Calculated properties

Ti2NbTa2C5 (R3m), -2% [1-100] uniaxial strain by DFT (PBEsol) => cell length a 3.064 angstrom, unit-cell edge length c 38.17 angstrom, calculated density 9.686 g/cm³, mean nearest-neighbour (NN) spacing 2.169 angstrom, shortest C–neighbor distance in the first coordination shell 2.142 angstrom, largest C–ligand distance in the first coordination shell 2.217 angstrom
HfAgSn (P-62m) by rSCAN => calculated bandgap 0.00 eV
Cu2Fe2Nb2O9 (P-3c1) by r2SCAN meta-GGA => calculated E_CBM − E_VBM over the mesh k-points only (may exceed the true E_g, taken as 0 if below 0.1 eV) 0.47 eV
Ga3AlN4 (Cm), (010)-plane biaxial strain: -3% by HSE06@PBE => calculated minimum direct band gap 3.718 eV [experimental value: Ga3AlN4 (alloy, P63mc): band gap 3.95 eV (film, 106 nm, 300 K, spectroscopic ellipsometry)]
PbSi4C5 (R3m) by SevenNet-l3i5 (machine-learned potential) => mean atomic volume 11.9 Å³/atom
Cd3BiNAs2 (P-6m2), at 1.5 gigapascals by rSCAN => calculated bandgap 0.00 eV
Ti4SiGe3 (Cm) by DFT (PBEsol) => formation energy from the elements -0.50 eV/atom
Pt4GeSi3 (Pmc2_1), +2% [010] uniaxial strain by r2SCAN meta-GGA => cell length a 3.594 angstrom, length of lattice vector b 12.28 angstrom, unit-cell edge length c 5.638 angstrom, calculated density 12.51 g/cm³, mean nearest-neighbour (NN) spacing 2.433 angstrom, shortest Ge–neighbor distance in the first coordination shell 2.492 angstrom
GeSi2C3 (P63mc), -0.8% biaxial strain in the (11-20) plane by GLLB-SC => average electron effective mass 0.46 mₑ
MgZnSSe (P3m1), (0001)-plane biaxial strain: +2% by MACE-MPA-0 (machine-learned potential) => energy relative to the unstrained structure 5.809 meV atom⁻¹, mean biaxial stress (tension positive) 1.922 GPa
AuCuIn (Cmcm), (001)-plane biaxial strain: -1% by PET-MAD-S 1.6 (machine-learned potential) => energy relative to the unstrained structure 1.232 meV atom⁻¹, mean biaxial stress (tension positive) -1.157 GPa
Ba2AlTaO6 (P4/mmm) by DFT (PBEsol) => polycrystalline shear modulus in the Voigt-Reuss-Hill approximation 114.8 GPa, isotropic Young's modulus in the Voigt–Reuss–Hill (VRH) scheme 281.9 GPa, c11 343.8 GPa, c12 105.3 GPa, c13 106.3 GPa
Ir2TlGe2 (P-3m1) by DFT (PBEsol) => mean atomic volume 18.0 Å³/atom
MnCoNi6 (C2/m), (001)-plane biaxial strain: -1% by DFT (PBEsol) => magnetic moment per atom 1.07 Bohr magnetons per atom
Pb2ZrTiO6 (Pmm2), +3% biaxial strain in the (001) plane by HSE06 hybrid DFT (remark: doubtful: the cells may differ in a second way, such as a distortion that only some of them made, so their differences needn't come from the stated change) => calculated minimum direct band gap 3.944 eV
GaAl2PAs2 (P3m1), (0001)-plane biaxial strain: +1.5% by HSE06@PBE => calculated minimum direct band gap 1.563 eV
Mg2SnGeN4 (Pc), (001)-plane biaxial strain: +1% by mBJ => calculated minimum direct band gap 3.088 eV
Ta3NbSe10 (Pmm2) by r2SCAN meta-GGA => calculated density 6.450 g/cm³, mean nearest-neighbour (NN) spacing 2.466 angstrom, cell length a 4.901 angstrom, length of lattice vector b 9.380 angstrom, unit-cell edge length c 7.982 angstrom, average first-shell bond length around the Se site 2.548 angstrom
Cd3Cu5O8 (Imm2) by MACE-MPA-0 (machine-learned potential) (remark: doubtful: it includes the strain energy of another functional's geometry) => formation energy from the elements -0.69 eV/atom
Sc4AlN5 (C2/m) by MACE-MPA-0 (machine-learned potential) => formation energy from the elements -1.75 eV/atom
ZrO2 (P42/nmc) by DFT (PBEsol) => static dielectric constant κ 50.0 [experimental value: static permittivity 26 (tetragonal, ceramic, 298 K, at 100 kHz)]
Sr2TiCrO6 (P4/mmm), (001)-plane biaxial strain: -1.5% by DFT (PBE) => magnetic moment per atom 0.20 Bohr magnetons per atom
Mn3Co6In2Sb (P-3m1) by r2SCAN meta-GGA (remark: doubtful: the average over energy may be far from the value at the Fermi level itself, and can even change the other way) => near-E_F spin polarization -22.18 %
In2AlAs3 (P3m1) by DFT (PBEsol) => mean atomic volume 26.4 Å³/atom
SnCd3Se2Te2 (P4mm), (001)-plane biaxial strain: +2% by rev-vdW-DF2 => average DOS within approximately ±0.2 eV of the Fermi level 0.241 states/eV per atom, energy relative to the unstrained structure 6.604 meV atom⁻¹, mean biaxial stress (tension positive) 2.046 GPa
LuTaO4 (Pc) by DFT (PBE) => shortest interatomic distance involving Ta 1.910 angstrom
paraelectric LiNbO3 by r2SCAN meta-GGA => formation energy from the elements -2.83 eV/atom [experimental value: LiNbO3 (hexagonal, R3c): formation enthalpy -1365.2 kJ/mol (298 K)]
Hf2AlC MAX phase (P6_3/mmc) by DFT-LDA => average DOS within approximately ±0.2 eV of the Fermi level 0.300 states/eV per atom
Ta2CrC3 (C2/m) by SevenNet-l3i5 (machine-learned potential) => lowest optical-branch frequency at the BZ center (negative for an imaginary mode) 67.76 cm⁻¹
LaZnSn (Ima2), +0.8% [010] uniaxial strain by revPBE => average DOS within approximately ±0.2 eV of the Fermi level 0.551 states/eV per atom
PbSrHfTiO6 (F-43m) by MACE-MPA-0 (machine-learned potential) => formation energy from the elements -3.00 eV/atom
CrB-type CaSi (Cmcm) by DFT (PBE) => mean atomic volume 23.8 Å³/atom [experimental value: volume 24.22 Å³/atom (diffraction)]